First-principles data

formula	space group	case	method	calculated energy band gap [eV]	observed
SrHfP2	R3m, rhombohedral	(11-20) surface, 11.5 Å thick layer	LDA	0.00	-
CsRb4CuSb2	R-3m, rhombohedral	-	HSE06	1.34	-
CuBiSeTe	R-3m	sheet, 2 layers	HSE06+D3	0.99	-
Zr4Sb2AsP	P-3m1, trigonal	(11-20) surface, 3.8 Å thick layer	r2SCAN	0.00	-
Ga2Al3AsSb4	Cm, monoclinic	(010) surface, 6.4 Å thick layer	sX-LDA	0.47	-
CoNi4	I4/m, tetragonal	(001) surface, 5.2 Å thick layer	r2SCAN	0.00	-
CdHgTe2	P3m1, trigonal	(11-20) surface, 9.2 Å thick layer	HSE06	1.85	-
YZnSbO	P4/nmm	(100) surface, 6.1 Å film	HSE06	0.00	-
V4CrW	P2/m	-	N12	0.00	-
Al3PAs2	C2	-	r2SCAN	1.67	-
Ti3TaMn2	-	(101) film, about 11 Å thick (on the ordered crystal's own axes), with Cr for the outermost Mn	r2SCAN	0.00	-
rock-salt InAs	-	-	LDA	0.00	InAs (phase not stated): band gap 0.36 eV (typical value)
In4GaAs5	R3m, rhombohedral	-	HSE06	0.34	In0.8Ga0.2As (alloy, zinc blende, F-43m): band gap 0.56 eV (film, 77 K, photoluminescence)
Tl2Cu2HfS4	C2/m	-	PBEsol	0.32	-
AlBN2	P-4m2, tetragonal	(100) surface, 9.8 Å thick layer	HSE12s	3.66	-
Ta3MoN4	P2/m, monoclinic	(110) surface, 5.0 Å thick layer	HISS	0.00	-